First-principles data

C₄Te₆ in P2₁/c, at 2 GPa by r2SCAN+D3(BJ) (remark: without LO-TO splitting) → ω_max(Γ) 1416 cm-1
AlHfPt₆ in Amm2 by MACE-MPA-0 (machine-learned potential) (remark: without LO-TO splitting) → ω_max(Γ) 227 cm-1
Sc2S2Te in Immm by DFT (PBEsol) (remark: without LO-TO splitting) → ω_max(Γ) 331 cm-1
AlAs₆In₆P in R3m by SevenNet-l3i5 (machine-learned potential) (remark: without LO-TO splitting) → ω_max(Γ) 409 cm-1
C14H10 in P21 by rVV10 (remark: without LO-TO splitting) → ω_max(Γ) 3130 cm-1; vs experiment: highest zone-centre phonon = 3088 cm⁻¹ (295 K, Raman scattering)
Co₄Cu₃Fe in Pmmm by PET-OMat-S (machine-learned potential) (remark: without LO-TO splitting) → ω_max(Γ) 271 cm-1
AlFeHf₂ in P4/mmm by PET-OMat-S (machine-learned potential) (remark: without LO-TO splitting) → ω_max(Γ) 280 cm-1
Cd₄Y in Pmma by PET-OMat-S (machine-learned potential) (remark: without LO-TO splitting) → ω_max(Γ) 160 cm-1
Cd₃MnS₂Se₂ in R-3m by MACE-MPA-0 (machine-learned potential) (remark: without LO-TO splitting) → ω_max(Γ) 236 cm-1
SnTe₃Zn₂ in P-3m1 by MACE-MPA-0 (machine-learned potential) (remark: without LO-TO splitting) → ω_max(Γ) 127 cm-1
NpFe2Si2 in I4/mmm, +4.5% biaxial strain in the (001) plane, other dimensions held by DFT (PBEsol) (remark: without LO-TO splitting) → ω_max(Γ) 376 cm-1
CoNi₂W in I4/mmm by DFT (PBEsol) (remark: without LO-TO splitting) → ω_max(Γ) 278 cm-1